Formula, Symmetry, System, expt., Method, Remark, Result
HfTiPtSe6, P3m1, +1.5% biaxial strain in the (0001) plane, -, DFT-LDA, -, D(E) averaged from about 0.2 eV below to about 0.2 eV above E_F 0.264 states/eV per atom
cubic titanium (Ti), "Fm-3m, no. 225", -, "Ti (P63/mmc): shear modulus = 43.4 GPa (single crystal, Hill average of measured single-crystal constants), Young's modulus = 120 GPa (polycrystal, 99.4 wt.% purity)", GGA-PBE, -, D(E) averaged from about 0.2 eV below to about 0.2 eV above E_F 1.722 states/eV per atom; average electron speed at the Fermi level 3.371 10⁵ m/s; Voigt–Reuss–Hill shear modulus 31.22 GPa; Hill-averaged Young's modulus 85.35 GPa; c11 121.3 GPa; c12 99.37 GPa
orthorhombic Y2AlSi2, "Immm, no. 71", +4.5% uniaxial strain along [010], -, r²SCAN, -, D(E) averaged from about 0.2 eV below to about 0.2 eV above E_F 0.458 states/eV per atom; ΔE vs. the undeformed cell 10.86 meV atom⁻¹; uniaxial stress (tension positive) 4.426 GPa
ZrTiSi2, Pmmm, -, -, DFT-LDA, -, D(E) averaged from about 0.2 eV below to about 0.2 eV above E_F 0.512 states/eV per atom; average electron speed at the Fermi level 4.624 10⁵ m/s
rhombohedral NbSSe, "R3m, no. 160", "+1.6% biaxial strain in the (0001) plane, other dimensions held", -, r²SCAN, -, D(E) averaged from about 0.2 eV below to about 0.2 eV above E_F 0.911 states/eV per atom; average electron speed at the Fermi level 2.220 10⁵ m/s
monoclinic Co2PdFe, "P21/m, no. 11", -0.75% biaxial strain in the (001) plane, -, GGA-PBEsol, -, D(E) averaged from about 0.2 eV below to about 0.2 eV above E_F 1.074 states/eV per atom; degree of spin polarisation around E_F -70.30 %; maximum site-projected spin moment 2.579 Bohr magnetons; ΔE vs. the undeformed cell 0.520 meV atom⁻¹; average in-plane stress (σ_xx + σ_yy)/2 (tensile > 0) -0.970 GPa
A15 Zr3Au, Pm-3n, +1% biaxial strain in the (110) plane, -, GGA-PBE, -, D(E) averaged from about 0.2 eV below to about 0.2 eV above E_F 1.095 states/eV per atom; ΔE vs. the undeformed cell 2.326 meV atom⁻¹; average in-plane stress (σ_xx + σ_yy)/2 (tensile > 0) 1.785 GPa
trigonal Ge2SbGaTe5, "P3m1, no. 156", +2% biaxial strain in the (0001) plane, -, DFT-LDA, doubtful, D(E) averaged from about 0.2 eV below to about 0.2 eV above E_F 0.250 states/eV per atom
orthorhombic nickel germanide (NiGe), "Pnma, no. 62", on the lattice of NiSi, -, DFT-LDA, -, D(E) averaged from about 0.2 eV below to about 0.2 eV above E_F 0.229 states/eV per atom
trigonal ZnAl2, "P-3m1, no. 164", -, -, GGA-PBEsol, "doubtful: the k-mesh, or the interpolation on it, may be too coarse", D(E) averaged from about 0.2 eV below to about 0.2 eV above E_F 0.364 states/eV per atom
monoclinic Fe2PdNiB4, "Pm, no. 6", -, -, GGA-PBEsol, doubtful, D(E) averaged from about 0.2 eV below to about 0.2 eV above E_F 0.302 states/eV per atom
orthorhombic ordered Zr0.5Ti0.5Si2, "Amm2, no. 38", -, -, GGA-PBEsol, -, D(E) averaged from about 0.2 eV below to about 0.2 eV above E_F 0.239 states/eV per atom
Mn2PtNi, P4/mmm, -, -, r²SCAN, not the ground state, D(E) averaged from about 0.2 eV below to about 0.2 eV above E_F 0.315 states/eV per atom; average electron speed at the Fermi level 7.654 10⁵ m/s; degree of spin polarisation around E_F -3.24 %; maximum site-projected spin moment 3.934 Bohr magnetons
tetragonal Ni3CuAl4, "P4/mmm, no. 123", +3% uniaxial strain along [001], -, r2SCAN+rVV10, -, D(E) averaged from about 0.2 eV below to about 0.2 eV above E_F 0.306 states/eV per atom
trigonal LiMgGa2Ge2, "P3m1, no. 156", +6.75% shear strain between [0001] and [1-100], -, DFT-LDA, -, D(E) averaged from about 0.2 eV below to about 0.2 eV above E_F 0.297 states/eV per atom
MoVS3Se, P3m1, -, -, optB88-vdW, -, D(E) averaged from about 0.2 eV below to about 0.2 eV above E_F 0.262 states/eV per atom; degree of spin polarisation around E_F -29.94 %; maximum site-projected spin moment 0.751 Bohr magnetons
InScPI, P-6m2, -, -, rev-vdW-DF2, -, D(E) averaged from about 0.2 eV below to about 0.2 eV above E_F 0.353 states/eV per atom
orthorhombic ordered LaAl1.5In0.5, "Pmm2, no. 25", +2% biaxial strain in the (001) plane, -, GGA-PBEsol, -, D(E) averaged from about 0.2 eV below to about 0.2 eV above E_F 0.559 states/eV per atom; ΔE vs. the undeformed cell 8.001 meV atom⁻¹; average in-plane stress (σ_xx + σ_yy)/2 (tensile > 0) 2.560 GPa
Au3CdSn, P3m1, +1.2% shear strain between [11-20] and [0001], -, DFT-LDA, -, D(E) averaged from about 0.2 eV below to about 0.2 eV above E_F 0.261 states/eV per atom; ΔE vs. the undeformed cell 0.288 meV atom⁻¹; stress in shear 0.391 GPa
Heusler MnCo2Si, Fm-3m, -, "ordered moment = 3.6 μB (L21, for Mn)", r²SCAN, -, D(E) averaged from about 0.2 eV below to about 0.2 eV above E_F 0.287 states/eV per atom; average electron speed at the Fermi level 5.605 10⁵ m/s; degree of spin polarisation around E_F 98.60 %; maximum site-projected spin moment 3.095 Bohr magnetons
tetragonal La2MoSbS2, "P-4m2, no. 115", -, -, optB88-vdW, -, D(E) averaged from about 0.2 eV below to about 0.2 eV above E_F 0.768 states/eV per atom
monoclinic ordered PtNiSi0.5Ge1.5, "Pm, no. 6", -, -, WC, -, D(E) averaged from about 0.2 eV below to about 0.2 eV above E_F 0.315 states/eV per atom
rock-salt TiN, Fm-3m, -1% uniaxial strain along [001], -, GGA-PBE, -, D(E) averaged from about 0.2 eV below to about 0.2 eV above E_F 0.420 states/eV per atom; average electron speed at the Fermi level 7.080 10⁵ m/s; ΔE vs. the undeformed cell 1.667 meV atom⁻¹; uniaxial stress (tension positive) -5.461 GPa
InAlPBi, P3m1, -, -, rSCAN, -, D(E) averaged from about 0.2 eV below to about 0.2 eV above E_F 0.197 states/eV per atom; average electron speed at the Fermi level 3.378 10⁵ m/s
trigonal ZrMoN2, "P-3m1, no. 164", -1% uniaxial strain along [1-100], -, PBE+SOC, -, D(E) averaged from about 0.2 eV below to about 0.2 eV above E_F 0.323 states/eV per atom; average electron speed at the Fermi level 3.419 10⁵ m/s
monoclinic ordered Zr0.2Ti0.8N, "C2/m, no. 12", "-3% uniaxial strain along [010], other dimensions held", -, DFT-LDA, -, D(E) averaged from about 0.2 eV below to about 0.2 eV above E_F 0.379 states/eV per atom
hexagonal ordered Si0.5Ge0.5, "P63/mmc, no. 194", -, -, GFN1-xTB (tight binding), -, D(E) averaged from about 0.2 eV below to about 0.2 eV above E_F 0.494 states/eV per atom; average electron speed at the Fermi level 6.309 10⁵ m/s; energy difference ΔE with respect to the Pmma phase 381.8 meV atom⁻¹
monoclinic CoNi3GeSi3, "Pm, no. 6", +1% biaxial strain in the (001) plane, -, r²SCAN, "doubtful: the average over energy may be far from the value at the Fermi level itself, and can even change the other way", D(E) averaged from about 0.2 eV below to about 0.2 eV above E_F 0.266 states/eV per atom
monoclinic Ni3Cd3Te4, "Pm, no. 6", -0.8% biaxial strain in the (010) plane, -, r2SCAN+rVV10, -, D(E) averaged from about 0.2 eV below to about 0.2 eV above E_F 0.454 states/eV per atom
monoclinic ordered W0.5Mo0.5Si2, "C2/m, no. 12", "+2% biaxial strain in the (001) plane, other dimensions held", -, GGA-PBE, -, D(E) averaged from about 0.2 eV below to about 0.2 eV above E_F 0.099 states/eV per atom
Ni2NF, P-4m2, -, -, r²SCAN, doubtful, D(E) averaged from about 0.2 eV below to about 0.2 eV above E_F 0.294 states/eV per atom
epsilon-FeSi-type nickel monosilicide, -, "+1.6% biaxial strain in the (001) plane, other dimensions held", -, GGA-PBE, -, D(E) averaged from about 0.2 eV below to about 0.2 eV above E_F 0.356 states/eV per atom; ΔE vs. the undeformed cell 6.609 meV atom⁻¹; average in-plane stress (σ_xx + σ_yy)/2 (tensile > 0) 5.565 GPa